First-principles data

At the r2SCAN+D3(BJ) level, Ti3Se5Te (P3m1) shows a density of 5.422 g/cm³, a mean distance to the nearest neighbour of 2.569 Å, a lattice constant a of 3.567 Å, a lattice constant c of 18.51 Å and a mean distance from the Ti site to its 6 nearest neighbours of 2.584 Å.

According to PET-OMat-S (machine-learned potential), a two-dimensional crystal of tin oxide (SnO) (+2.4% in-plane uniaxial strain perpendicular to the shortest lattice vector, other dimensions fixed) has an energy relative to the unstrained cell of 2.375 meV/atom and a uniaxial stress, positive in tension of 0.853 N/m.

According to SevenNet-0 (machine-learned potential), Mn3NiCu2Al6 (P2/m) has a bulk modulus of 109 GPa.

According to PBE+D3(BJ), rhombohedral InSe (uniaxial strain ∥ [0001]: -1%) has a calculated smallest direct gap of 0.220 eV. Experimentally, unstrained InSe (rhombohedral, R3m) has a smallest direct gap of 1.35 eV.

At the MACE-MPA-0 (machine-learned potential) level, rhombohedral scandium indium gallium oxide (Sc2InGaO6) (R3, rhombohedral) shows a bulk modulus of 166 GPa.

At the LDA (VWN) level, orthorhombic ruthenium palladium cobalt silicide (RuPd2Co3Si3) (Amm2, orthorhombic) shows a magnetic moment of 0.0 μB per atom.

According to Stillinger-Weber (force field), Si clathrate VIII (uniaxial strain ∥ [001]: +1.2%) has a volume of 23 Å³ per atom. Experiment gives unstrained Si (Fd-3m) a volume of 20.02 Å³/atom (diffraction).

At the RPBE level, cubic nickel silicide (NiSi) (Fm-3m, cubic) shows a volume of 14 Å³ per atom. Experiment gives NiSi (Pnma) a volume of 12.10 Å³/atom (diffraction).

At the HSEsol level, a two-dimensional crystal of HfSSe (remark: doubtful) shows an electron affinity of 4.8 eV.

At the PET-OMat-S (machine-learned potential) level, tetragonal Sn3CGe2 (I-4m2, tetragonal) shows a bulk modulus of 58 GPa.

At the GFN1-xTB (tight binding) level, CoNiSi4 (R-3m) (+1% biaxial strain in the (0001) plane) shows a volume of 14 Å³ per atom.

At the PBE0@PBE level, tetragonal tin sulfide (SnS2) (I-42d, tetragonal) (shear strain of +3.6% between the [001] and [110] directions) shows a calculated smallest direct gap of 3.186 eV. Experiment gives unstrained SnS2 (CdI2 type, P-3m1) a smallest direct gap of 2.88 eV (single crystal, forbidden direct transitions, optical absorption).

At the PET-OMat-S (machine-learned potential) level, rhombohedral hafnium chromium carbide (HfCr4C5) (R-3m, rhombohedral) shows a lowest optical phonon at the zone centre (negative if imaginary) of 46.18 cm⁻¹.

At the PBEsol level, cubic Fe (Im-3m, cubic) (starting from orthorhombic Fmmm) shows a density of states within about 0.2 eV of the Fermi level of 0.904 states/eV per atom, a mean Fermi velocity of 4.190 10⁵ m/s, a spin polarisation near the Fermi level of 47.45 %, a shear modulus (Hill average) of 101.7 GPa, a Young's modulus (Hill average) of 265.4 GPa and an elastic constant C11 of 325.2 GPa. In experiments on it, the shear modulus is 81.6 GPa (bcc), the Young's modulus is 206 GPa (commercially pure) and the C11 is 237 GPa (α, bcc, single crystal, 298 K).

According to BLYP, delta-TiH2 (pressurized to 1.5 GPa) has a calculated band gap of 0.0 eV. In experiments on TiH2 (Fm-3m) at ambient pressure, the band gap is 0 eV (metallic, no gap).

At the GW (G₀W₀@PBE) level, tetragonal hafnium oxide (HfO2) (P42/nmc, tetragonal) (uniaxial strain ∥ [001]: +1.5%) shows a calculated smallest direct gap of 6.420 eV. Experiment gives unstrained HfO2 (phase not stated) a smallest direct gap of 5.9 eV.

According to r2SCAN, NbGeSiO6 (P2) has a mean distance from the Nb site to its 4 nearest neighbours of 1.898 Å.

At the optB88-vdW level, monoclinic Sn2SSe3 (P2/m, monoclinic) shows a hole mass (harmonic mean over directions) of 0.604 m_e.

According to PBE, beta-Ge3N4 (P63/m, hexagonal) (uniaxial strain ∥ [0001]: +1%) has a volume of 13 Å³ per atom.

At the PET-OMAD-S+D3(BJ) (machine-learned potential) level, trigonal Sn3S5Se (P3m1, trigonal) shows a formation energy of -0.6 eV per atom.

According to PBEsol+D3(BJ), monoclinic CSi2O6 (C2, monoclinic) has an electron effective mass of 0.60 electron masses.

According to PBEsol, hexagonal intermetallic HfZr (P-6m2, hexagonal) (+3% equibiaxial strain in (0001), other strain components zero) has a mean distance to the nearest neighbour of 3.158 Å, a shortest distance from Zr to its first shell of neighbours of 3.158 Å and a longest distance from Zr to its first shell of neighbours of 3.264 Å.

According to LDA, magnesium oxide (MgO) (uniaxial strain ∥ [111]: +1.5%) has an electron effective mass of 0.36 electron masses.

At the rev-vdW-DF2 level, h-BN (P63/mmc) (-3% uniaxial strain along [1-100]) shows an energy relative to the unstrained cell of 21.86 meV/atom and a uniaxial stress, positive in tension of -26.13 GPa.